We ran DFT (PBE) on β′-NbRu (sheared by +3.6% between the [110] and [001] axes) and found that its calculated bandgap energy is 0.0 eV.

We ran PW91+SOC on Cs3TiF7 (P4/mbm) and found that its calculated bandgap energy is 3.1 eV.

Measurements on WP (Pnma) at ambient pressure find a band gap of 0 eV (a metal, no gap). We ran RPBE on tungsten monophosphide (WP) (P-6m2) (external pressure of 2.5 GPa) and found that its calculated bandgap energy is 0.0 eV.

We ran DFT (PBEsol) on PbSnC2 (P3m1) and found that its calculated bandgap energy is 0.0 eV.

When PbSiAs2 (R3m) (external pressure of 4.5 GPa) is calculated with r2SCAN+D3(BJ), the calculated bandgap energy is 0.0 eV.

When Sr2InVO6 (P4/mmm) is calculated with HSE06 hybrid DFT, the calculated bandgap energy is 0.0 eV.

We ran LAK on MnRuAs (P-62m) (ε_biax = +3% in the (0001) plane) and found that its calculated bandgap energy is 0.0 eV.

When MgGa2S2Se2 (C2) is calculated with DFT (PBEsol), the calculated bandgap energy is 2.2 eV.

When Sn3SiO8 (C2/m) is calculated with HSE06 hybrid DFT, the calculated bandgap energy is 2.8 eV.

We ran PBE+D3(BJ) on PbCdTe2 (R3m) and found that its calculated bandgap energy is 0.7 eV.

We ran GFN1-xTB (tight binding) on Ge3Si (P-4m2) (+0.75% [100] uniaxial strain) and found that its calculated bandgap energy is 0.2 eV.

Experimentally, Ge2Sb2Te5 (hexagonal, P-3m1) at ambient pressure has an optical gap of 0.5 eV. When trigonal GST225 (external pressure of 4.5 GPa) is calculated with r2SCAN+rVV10, the calculated bandgap energy is 0.0 eV.

Experiment gives SiC (P63mc) a band gap of 3.3 eV (2H, indirect). We ran DFT (PBE) on wurtzite carborundum (input structure: wurtzite (B4)) and found that its calculated bandgap energy is 2.3 eV.

We ran DFT-LDA on Y2MnAlO6 (P4/mmm) and found that its calculated bandgap energy is 0.0 eV.

When TaNbS5 (Pmn2_1) is calculated with HSE06@PBE, the calculated bandgap energy is 2.0 eV.

We ran rSCAN on PdNi5Sn2 (Pmm2) (constrained to the PdAg5Sn2 lattice) and found that its calculated bandgap energy is 0.0 eV.